OsCaK2O6 (Fm-3m) was studied in PBE, where its density equals 4.55 g cm⁻³ and its crystal binding energy relative to isolated atoms equals 4.82 eV per atom.

α-B2O3 was studied in r2SCAN, where its density equals 2.53 g cm⁻³ and its crystal binding energy relative to isolated atoms equals 6.72 eV per atom. Experimentally, it has a density of 2.56 g/cm³ (B2O3-I (hexagonal)) and a cohesive energy of 6.4718 eV per atom (hexagonal, 0 K).

GaBeNi2Ge (P3m1) was studied in r2SCAN, where its density equals 7.27 g cm⁻³, its energy relative to competing phases equals 37 meV atom⁻¹, its crystal binding energy relative to isolated atoms equals 4.29 eV per atom and its density of states at the Fermi level equals 0.23 per eV per atom.

Mg3Tm (R-3m) was studied in PBE, where its density equals 4.06 g cm⁻³, its energy relative to competing phases equals 12 meV atom⁻¹ and its density of states at the Fermi level equals 1.00 per eV per atom.

NaBrF2 (R-3m) was studied in r2SCAN+rVV10, where its density equals 3.32 g cm⁻³, its energy relative to competing phases equals 48 meV atom⁻¹ and its crystal binding energy relative to isolated atoms equals 2.90 eV per atom.

CoF4 (R-3) was studied in r2SCAN+U, where its density equals 3.44 g cm⁻³ and its energy relative to competing phases equals 25 meV atom⁻¹.

Within r2SCAN, Th3Sm2O9 (I-4m2) is found to have a density of 8.73 g cm⁻³ and an energy relative to competing phases of 62 meV atom⁻¹.

Sn2Hg3Cs2 (P-43m) was studied in r2SCAN, where its density equals 6.21 g cm⁻³, its crystal binding energy relative to isolated atoms equals 1.51 eV per atom and its density of states at the Fermi level equals 0.095 per eV per atom.

Within r2SCAN+U, Ti2NaO4 (P1) is found to have a density of 3.45 g cm⁻³ and an energy relative to competing phases of 47 meV atom⁻¹.

USrRa4O8 (P1) was studied in r2SCAN, where its density equals 7.55 g cm⁻³, its energy relative to competing phases equals 97 meV atom⁻¹ and its crystal binding energy relative to isolated atoms equals 5.53 eV per atom.

Within PBE, SnIrSc (P-62m) is found to have a density of 10.30 g cm⁻³, an energy relative to competing phases of -85 meV atom⁻¹, a crystal binding energy relative to isolated atoms of 5.66 eV per atom and a density of states at the Fermi level of 0.52 per eV per atom.

Within r2SCAN, CeSc3(BO3)4 (R32) is found to have a density of 3.83 g cm⁻³, an energy relative to competing phases of -6 meV atom⁻¹ and a crystal binding energy relative to isolated atoms of 7.03 eV per atom.

Within r2SCAN, SnTlS2 (C2/m) is found to have a density of 6.38 g cm⁻³, an energy relative to competing phases of 62 meV atom⁻¹, a crystal binding energy relative to isolated atoms of 3.25 eV per atom and a density of states at the Fermi level of 0.44 per eV per atom.

ZrKS2 (R-3m) was studied in r2SCAN, where its density equals 3.59 g cm⁻³, its energy relative to competing phases equals 2 meV atom⁻¹, its crystal binding energy relative to isolated atoms equals 4.87 eV per atom and its density of states at the Fermi level equals 0.41 per eV per atom.

NiAs-type BaO (P63/mmc) was studied in r2SCAN+rVV10, where its density equals 6.30 g cm⁻³ and its crystal binding energy relative to isolated atoms equals 5.36 eV per atom. As measured, BaO (Fm-3m) has a cohesive energy of 984 kJ/mol (heats of formation). As measured, BaO (rock salt, Fm-3m) has a density of 5.992 g/cm³ (298 K, X-ray density).

FeMoB (Pnma) was studied in r2SCAN, where its density equals 8.57 g cm⁻³, its crystal binding energy relative to isolated atoms equals 5.83 eV per atom and its density of states at the Fermi level equals 0.496 per eV per atom.

Within r2SCAN+U, NiMgSiO4 (Imma) is found to have a density of 4.45 g cm⁻³ and an energy relative to competing phases of 30 meV atom⁻¹.

CsCl-type InPd was studied in r2SCAN, where its density equals 10.53 g cm⁻³, its crystal binding energy relative to isolated atoms equals 3.82 eV per atom and its density of states at the Fermi level equals 0.31 per eV per atom.

SnNiSc (P63/mmc) was studied in r2SCAN, where its density equals 6.77 g cm⁻³, its energy relative to competing phases equals 51 meV atom⁻¹, its crystal binding energy relative to isolated atoms equals 4.58 eV per atom and its density of states at the Fermi level equals 0.62 per eV per atom.

BaSi2O2N2 (Pbcn) was studied in r2SCAN+rVV10, where its density equals 4.59 g cm⁻³, its energy relative to competing phases equals -8 meV atom⁻¹ and its crystal binding energy relative to isolated atoms equals 6.23 eV per atom.

Al2ThC (P63/mmc) was studied in PBE, where its density equals 6.42 g cm⁻³, its energy relative to competing phases equals 154 meV atom⁻¹, its crystal binding energy relative to isolated atoms equals 5.45 eV per atom and its density of states at the Fermi level equals 0.22 per eV per atom.

Y2O3 (Pmma) was studied in r2SCAN, where its density equals 5.01 g cm⁻³ and its crystal binding energy relative to isolated atoms equals 7.12 eV per atom. In experiments on Y2O3 (Ia-3), the cohesive energy is 7.21 eV per atom (with the zero-point motion left in, extrapolated to 0 K, from enthalpies of formation and atomisation). In experiments on Y2O3 (cubic, Ia-3), the density is 5.03 g/cm³ (theoretical density).

Within r2SCAN, SrRhPt (Imma) is found to have a density of 11.03 g cm⁻³, an energy relative to competing phases of -52 meV atom⁻¹, a crystal binding energy relative to isolated atoms of 4.97 eV per atom and a density of states at the Fermi level of 0.50 per eV per atom.

Within r2SCAN, Pt2LuSi2 (Fmmm) is found to have a density of 12.25 g cm⁻³, a crystal binding energy relative to isolated atoms of 6.04 eV per atom and a density of states at the Fermi level of 0.35 per eV per atom.

C54 TiSi2 was studied in r2SCAN, where its density equals 4.12 g cm⁻³, its energy relative to competing phases equals 23 meV atom⁻¹, its crystal binding energy relative to isolated atoms equals 5.20 eV per atom and its density of states at the Fermi level equals 0.35 per eV per atom. As measured, it has a density of 4.07 g/cm³.

Within PBE, Mg2TeS (Cmmm) is found to have a density of 2.93 g cm⁻³, an energy relative to competing phases of 52 meV atom⁻¹ and a crystal binding energy relative to isolated atoms of 3.23 eV per atom.

Within vdW-DF-cx, Bi2O2Se (I4/mmm) is found to have a density of 9.56 g cm⁻³ and an energy relative to competing phases of -74 meV atom⁻¹.

Li7N2F (P63mc) was studied in r2SCAN, where its density equals 1.63 g cm⁻³ and its crystal binding energy relative to isolated atoms equals 3.04 eV per atom.

Within r2SCAN+rVV10, Rb2Pb2S3 (C2/c) is found to have a density of 5.07 g cm⁻³, an energy relative to competing phases of -15 meV atom⁻¹ and a crystal binding energy relative to isolated atoms of 3.40 eV per atom.

Within r2SCAN, V2MgO6 (C2) is found to have a density of 1.83 g cm⁻³ and a crystal binding energy relative to isolated atoms of 5.72 eV per atom.

Within r2SCAN, WBaON2 (Amm2) is found to have a density of 8.51 g cm⁻³ and a crystal binding energy relative to isolated atoms of 6.00 eV per atom.

2H-PbI2 (P-3m1) was studied in r2SCAN+rVV10, where its density equals 6.03 g cm⁻³, its energy relative to competing phases equals -732 meV atom⁻¹ and its crystal binding energy relative to isolated atoms equals 2.74 eV per atom. In experiments on it, the density is 6.16 g/cm³ (hexagonal (brucite type)) and the cohesive energy is 1.97 eV per atom.